Task: estimate the PBEsol result for trigonal Mo3CrN4 (P-3m1) (uniaxially strained by -1.6% along [1-100]).
Answer: cell volume per atom 9.2 Å^3/atom

Q: What does PBEsol give for a two-dimensional crystal of BiSbSe3?
A: The valence band maximum below the vacuum level is 5.66 eV.

Task: estimate the PET-OMAD-S (machine-learned potential) result for YSc5N6 (P-3m1) (remark: without LO-TO splitting).
Answer: highest optical phonon frequency at Γ 649 cm^-1

Task: estimate the MACE-MPA-0 (machine-learned potential) result for cubic Li3BIn (Pm-3m) (at the lattice parameters of Sc3BIn).
Answer: speed of sound (longitudinal, polycrystalline) 2.907 km/s, aggregate shear-wave velocity V_S 1.722 km/s and Debye characteristic temperature from elastic data 208.8 K

Task: estimate the rev-vdW-DF2 result for tetragonal CuGeO2 (P4/nmm).
Answer: density of states within about 0.2 eV of the Fermi energy 0.271 states/eV per atom

Q: What does SevenNet-0 (machine-learned potential) give for orthorhombic Ta2S5 (Cmmm) (remark: without LO-TO splitting)?
A: The highest optical phonon frequency at Γ is 414 cm^-1.

Task: estimate the PBE result for rhombohedral CuAl3 (R-3m) (biaxial ε_∥ = +1%, (11-20) plane) (remark: doubtful).
Answer: average Fermi velocity 10.25 10⁵ m/s and mean in-plane normal stress in the tension-positive convention 1.268 GPa

Q: What does PBEsol+D3(BJ) give for orthorhombic Sn (elemental tin) (Cmmm) (remark: doubtful: it relaxed to a cell whose proportions differ from the given one's by over 8%)?
A: The cell volume per atom is 26.7 Å^3/atom.
Experimentally, Sn (I41/amd) has a volume of 27.06 Å³/atom (298 K, diffraction).